Calculated properties

| Formula | Space group | System | Theory | Result |
|---|---|---|---|---|
| monoclinic Ta$_8$Si$_5$ | C2/c | - | GGA-PBEsol | formation energy per atom -0.62 eV/atom |
| cubic LaCuO$_3$ | Im$\bar{3}$ | - | r²SCAN | magnetization M 0.00 Bohr magnetons per atom |
| tetragonal InVO$_4$ | I4$_1$/amd | - | r²SCAN | ε$_∞$ (r2SCAN) 4.44 |
| ZnHfO3 | R-3c | compare: mixture | GGA-PBEsol | V$_{PBEsol}$ 11.73 Å³/atom; PBEsol formation energy -2.636 eV/atom |
| orthorhombic Cs$_3$TaO$_4$ | Pmmn | - | r2SCAN+rVV10 | calculated density 5.48 g/cm3; energy above the convex hull of competing phases 5 meV per atom; atomisation energy per atom 5.23 eV/atom |
| tetragonal Ca(BF$_4$)$_2$ | I4$_1$/acd | - | a hybrid's calculation of manganese's light (HSE06 ΔSCF on r2SCAN+U's structure, scaled to measurement) | luminescence energy of divalent manganese 2.54 eV |
| monoclinic Ti$_{18}$Al$_5$Ge$_7$N$_9$ | Cm | - | r²SCAN | volume per atom 13.3 Å³/atom |
| InIrTeS3 | P3m1 | - | r2SCAN+rVV10 | calculated density 6.43 g/cm3; energy above the convex hull of competing phases 204 meV per atom; atomisation energy per atom 4.03 eV/atom |